First-principles data

[LDA] TaNbW2O8 in Cmmm, (010) surface, 10.4 Å film: vacuum work function = 5.05 eV
[LDA] B2 LaHg(110) surface, film 8.3 angstroms in thickness: vacuum work function = 3.47 eV
[r²SCAN] LaNiC2 in Amm2, (010) surface, 6.9 Å film: vacuum work function = 3.38 eV
[MS2] B2 CoGa(110) surface in Pm-3m, film 10.2 angstroms in thickness: vacuum work function = 4.90 eV
[PBE] ScInN2(110) surface in P4/mmm, film 4.6 angstroms in thickness: vacuum work function = 3.87 eV
[revPBE+D3(BJ)] SnCuO2 in P4mm, 2D form, thickness of 4 layers (remark: doubtful): vacuum work function = 5.13 eV
[LDA] MoSeTe in P2_1/m, 2D form, thickness of 2 layers: vacuum work function = 4.79 eV
[r²SCAN] AgInBi(010) surface in Imm2, film 6.3 angstroms in thickness: vacuum work function = 3.95 eV
[PBE+D3(BJ)] alpha-TiNI, 2D form, thickness of 2 layers: vacuum work function = 5.32 eV
[PBE] MoP, (10-10)-oriented slab, roughly 8 angstroms thick: vacuum work function = 4.81 eV
[PBE] PtZnAl4, (100) film, about 9 Å thick: vacuum work function = 3.86 eV
[PBE] CrB-type CaSi(001) surface, film 3.9 angstroms in thickness: vacuum work function = 2.43 eV
[PBE+D3] Li3Al2, (10-11)-oriented slab, ~11 Å thick ({411} of the parent cubic lattice), outermost Li replaced by Zn: vacuum work function = 3.79 eV
[PBEsol] VOCl, sheet: vacuum work function = 5.21 eV
[PBEsol] BaCo2As2(101) surface in I4/mmm, film 7.4 angstroms in thickness: vacuum work function = 3.76 eV
[PBEsol] CrB2, (11-20) film, about 7 Å thick, with Mo for the outermost Cr: vacuum work function = 5.20 eV
[PBE] C40 TaSi2(0001) surface in P6_422, film 6.6 angstroms in thickness: vacuum work function = 4.18 eV; vs experiment: TaSi2 (P6222): work function 4.71 eV (298 K)
[PBE] MgAg3(100) surface in I4/mmm, film 6.1 angstroms in thickness: vacuum work function = 3.80 eV
[r2SCAN+D4] SbAs in R3m, (11-20) surface, 18.3 Å film: vacuum work function = 4.68 eV
[PBE] PbSiC2(11-20) surface in P6_3mc, film 8.5 angstroms in thickness: vacuum work function = 4.70 eV
[LDA] WTaSi4(100) surface in Cmmm, film 6.9 angstroms in thickness: vacuum work function = 4.51 eV
[PBEsol] TaCu(11-20) surface in R-3m, film 8.3 angstroms in thickness: vacuum work function = 3.81 eV
[r²SCAN] CoAu3Cu2Sn6 in P-3m1, (10-10) surface, 10.8 Å film: vacuum work function = 4.38 eV
[WC] PtSn4(001) surface in Ccce, film 9.8 angstroms in thickness: vacuum work function = 4.23 eV; vs experiment: PtSn4 (orthorhombic PtSn4, Ccce): work function 4.7 eV (film, (010) face, photoemission secondary electron cut-off)